CoNb2O6 [Pbcn]
functional: PBE0
volume per atom: 11.3 Å^3/atom
observed: volume = 11.32 Å³/atom (diffraction)

CsCl-type HoRh
functional: DFT-PBEsol
ΔHf: -0.87 eV atom⁻¹
observed: formation enthalpy = -174 kJ/mol (298 K, high temperature calorimetry)

Ruddlesden-Popper Sr2TiO4 [I4/mmm, no. 139]
functional: B3LYP
remark: the highest of several in any direction
ωLO(Γ): 704 cm^-1

LaAu [Pnma]
functional: BEEF-vdW
ΔHf: -0.81 eV atom⁻¹

intermetallic GdPd3 [Pm-3m, no. 221]
functional: revPBE
remark: in its own antiferromagnetic order
net magnetization: 0.00 Bohr magnetons per atom
observed: saturation moment per atom = 1.75 μB (cubic AuCu3 type, 1.8 K, isothermal magnetisation)

LaCu2 [P6/mmm]
functional: r²SCAN+D4
volume per atom: 20.4 Å^3/atom
observed: volume = 20.81 Å³/atom (diffraction)

orthorhombic PdSe2 [Pbca, no. 61]
functional: PBE+D3
remark: without LO-TO splitting
highest phonon wavenumber at q = 0 (without LO–TO splitting): 210 cm^-1
observed: highest zone-centre phonon = 271.5 cm⁻¹ (orthorhombic puckered pentagonal layered, 300 K, Raman)

full-Heusler Co2VGa
functional: DFT-PBEsol
spin magnetic moment of V: 0.23 μ_B

terbium boride (TbB4) [P4/mbm, no. 127]
functional: rVV10
ΔHf: -0.57 eV atom⁻¹

tin tantalum oxide (Sn2Ta2O7) [Fd-3m, no. 227], on the r2SCAN structure
functional: an optimally tuned hybrid with spin-orbit coupling
calculated direct band gap: 2.91 eV

AlVTe2O8 [P2_1/c, no. 14]
functional: LAK
ΔHf: -2.02 eV atom⁻¹

Ga2Sn2S5 [Pna21]
functional: DFT-PBEsol
ΔHf: -0.61 eV atom⁻¹

NaCl-type LiBr
functional: revPBE
bulk modulus B0: 22 GPa
observed: bulk modulus = 23.83 GPa (rock salt, 300 K, isothermal, from single-crystal elastic constants, ultrasonic pulse)

RhGe [Pnma]
functional: DFT-r2SCAN
unit cell dimension a: 5.654 Å
b-axis length: 3.334 Å
c-axis length: 6.412 Å
observed: a = 5.704, b = 3.215, c = 6.504 Å (orthorhombic MnP-type, Pnma setting, single crystal X-ray diffraction, on the paper's own axes)

spinel HgCr2S4, on the r2SCAN structure
functional: G₀W₀@r²SCAN
calculated direct band gap: 1.28 eV
observed: optical gap = 1.4 eV (spinel, 298 K)

tetragonal spinel Mn3O4
functional: PBE+U
ΔHf: -2.02 eV atom⁻¹
observed: formation enthalpy = -1386.6 kJ/mol (298 K)